Calculated properties

| crystal | symmetry | system | theory | remark | result | experimental value |
|---|---|---|---|---|---|---|
| FeLi$_{2}$NiO$_{4}$ | I-4m2 | -1.6% isotropic strain within the (110) plane | DFT-PBEsol | - | strain normal to the (110) plane 0.929 % | - |
| tetragonal tin difluoride | - | [001] axis strained uniaxially by +1.5% | DFT-PBEsol | - | mean transverse strain -0.351 % | - |
| Au$_{2}$S$_{4}$SnZn | I-4 | - | SevenNet-0 (machine-learned potential) | without LO-TO splitting | highest zone-center phonon frequency 238 cm-1 | - |
| Br$_{3}$I$_{3}$Rb$_{2}$Sn | Fmm2 | - | HSEsol | - | computed smallest direct gap 1.238 eV | - |
| AgAuCo$_{2}$In$_{8}$ | P422 | - | PET-OMat-S (machine-learned potential) | - | volume 21 Å³/atom | - |
| chalcopyrite silver selenogallate | - | - | DFT-r2SCAN | - | volume 25 Å³/atom | volume = 24.26 Å³/atom (diffraction) |
| L12 Cu3Au | Pm-3m | - | PET-OMAD-S (machine-learned potential) | - | formation energy 0.0 eV/atom | formation enthalpy = -26.8 kJ/mol, or -0.0694 eV/atom (L12) |
| zinc silicon nitride | P-6m2 | under an applied pressure of 1.5 GPa | r²SCAN+rVV10 | - | density of states within about 0.2 eV of the Fermi level 0.374 states/eV per atom; mean Fermi velocity 3.711 10⁵ m/s | - |
| AlInMgO$_{4}$ | Imma | using the CdInAlO$_{4}$ cell parameters | HSE06@PBE | - | computed smallest direct gap 3.511 eV | - |
| tin(II) oxide | - | isolated sheet, +1.6% in-plane biaxial strain | DFT-PBEsol | - | electron affinity 3.0 eV | - |
| CMoNTi | R3m | using the TiZrCN cell parameters | AM05 | - | computed band gap 0.0 eV | - |
| HfPtS$_{4}$ | P2/m | - | rVV10 | doubtful: it includes the strain energy of another functional's geometry | formation energy -1.0 eV/atom | - |
| Al$_{3}$GaO$_{6}$ | Cm | +1% isotropic strain within the (100) plane | PET-MAD-S 1.6 (machine-learned potential) | - | energy relative to the unstrained cell 1.663 meV/atom; mean in-plane stress, positive in tension 2.837 GPa | - |
| zinc-blende AlAs | F-43m | - | DFT-PBEsol | without LO-TO splitting | highest zone-center phonon frequency 353 cm-1 | highest zone-centre phonon = 363 cm⁻¹ (zinc blende, Raman) |
| Ag$_{2}$O$_{2}$Pb | I4$_{1}$/amd | - | DFT-PBEsol | - | computed band gap 0.8 eV | - |
| KMgN$_{2}$Sc | P-4m2 | [001] axis strained uniaxially by +2.4% | GW (G₀W₀@PBE) | - | computed band gap 2.5 eV | - |